Calculated properties

ScSbSe (P4/nmm)
functional: MACE-MPA-0 (machine-learned potential)
mean atomic volume: 24.2 Å³/atom

TiSi3C4 (Pmm2), -0.5% biaxial strain in the (001) plane
functional: DFT-LDA
mean atomic volume: 10.6 Å³/atom

SrIrRhSe6 (P312)
functional: r2SCAN meta-GGA
mean atomic volume: 23.8 Å³/atom

Cu2CaGeTe4 (I-42m)
functional: HSE06 hybrid DFT
mean atomic volume: 30.6 Å³/atom

MgZn3O4 (I4/mmm)
functional: DFT (PBEsol)
mean atomic volume: 9.6 Å³/atom

Ga2Se2Te (Immm)
functional: DFT-LDA
mean atomic volume: 23.3 Å³/atom
measured: Ga2Se2Te (I41md): volume 28.26 Å³/atom (diffraction)

VCu3 (Pm-3m)
functional: rSCAN
mean atomic volume: 12.6 Å³/atom

RbMgSbI6 (P312), at 4 GPa
functional: DFT (PBEsol)
mean atomic volume: 36.1 Å³/atom

W4Ru (I4/m)
functional: PET-OMAD-S (machine-learned potential)
mean atomic volume: 15.3 Å³/atom

Sc3PdAg2 (P4/mmm)
functional: DFT (PBEsol)
mean atomic volume: 18.7 Å³/atom

Ti4Pd (I4/mmm)
functional: EAM (force field)
remark: doubtful: it relaxed to a cell whose proportions differ from the given one's by over 8%
mean atomic volume: 17.4 Å³/atom

L12 FePd3
functional: DFT (PBEsol)
mean atomic volume: 14.0 Å³/atom

Cd2Sn2SSe3 (P3m1)
functional: DFT (PBEsol)
mean atomic volume: 30.3 Å³/atom

TaMnPt2 (Fmmm)
functional: PET-OMat-S (machine-learned potential)
mean atomic volume: 15.3 Å³/atom

Sr2MnZnO2Te2 (Cm)
functional: HSE06 hybrid DFT
mean atomic volume: 24.0 Å³/atom

Mo2WB2 (P4/mbm)
functional: PET-MAD-S 1.6 (machine-learned potential)
mean atomic volume: 11.5 Å³/atom